Simulation summary

formula	symmetry	experiment	functional	calculated band gap [eV]
Sc2Se3	Immm	Sc2Se3 (Fddd): band gap = 2.13 eV	hybrid DFT (HSE06)	1.45
YSiB	Pmmm	-	DFT (r2SCAN)	0.00
BaTeO3	P21/m	optical gap = 3.8 eV (from a Tauc plot for direct transitions, at an unstated temperature, by diffuse reflectance, on a powder)	hybrid DFT (HSE06)	3.88
Si2OBr6	R-3	-	r²SCAN+D4	4.76
Cr3BN	Cmcm	-	DFT-PBEsol	0.00
Ca2SBr2	R-3m	-	DD-RSH-CAM with spin-orbit coupling	5.91
Rb2Cu2TiS4	P42/mcm	band gap = 2.19 eV (optical absorption)	DFT (r2SCAN)	1.84
TlSbO3	R-3	-	hybrid DFT (HSE06)	3.81
Tl2ZnCl4	P2_1/c	-	hybrid DFT (HSE06)	4.97
BaAu2(SO4)2	Ccce	-	r²SCAN+rVV10	2.04
GeBrCl	P3m1	-	hybrid DFT (HSE06)	3.16
K2NbMo5S6	Pm	-	r²SCAN+rVV10	0.00